When the zinc vanadium oxide ZnV<sub>2</sub>O<sub>6</sub> in I4/mmm is calculated with r2SCAN, the volume is 27.1 Å³/atom. Experimentally, ZnV2O6 (C2) has a volume of 11.07 Å³/atom (diffraction).
When the potassium barium sulfide K<sub>2</sub>BaS<sub>2</sub> in P-3m1 is calculated with r2SCAN, the volume is 32.8 Å³/atom.
When reidite-type HfSiO<sub>4</sub> is calculated with PBE0, the volume is 9.7 Å³/atom. In the lab, HfSiO4 (I41/amd) shows a volume of 10.73 Å³/atom (diffraction).
When the Li-Tl-Pb compound Li<sub>6</sub>Tl<sub>2</sub>Pb in Cmmm (spin polarisation off) is calculated with r2SCAN, the volume is 19.8 Å³/atom.
When cubic AuLuCs₂Br₆ in No. 225 is calculated with r2SCAN+rVV10, the volume is 33.9 Å³/atom.
We ran r2SCAN on the lithium iron sulfide Li<sub>2</sub>FeS<sub>2</sub> in C2/m and found that its volume is 15.4 Å³/atom.
When Zr2N in P-3m1 (no spin) is calculated with rev-vdW-DF2, the volume is 16.2 Å³/atom.
When the europium lutetium silver sulfide EuLuAgS<sub>3</sub> in C2/m is calculated with r2SCAN, the volume is 22.1 Å³/atom.